[HSE06@PBE] monoclinic zirconium dioxide, +2% uniaxial deformation along [001]: computed minimum vertical band gap = 5.669 eV [observed: unstrained ZrO2 (monoclinic, P21/c): smallest direct gap = 5.3 eV (electron energy loss spectroscopy)]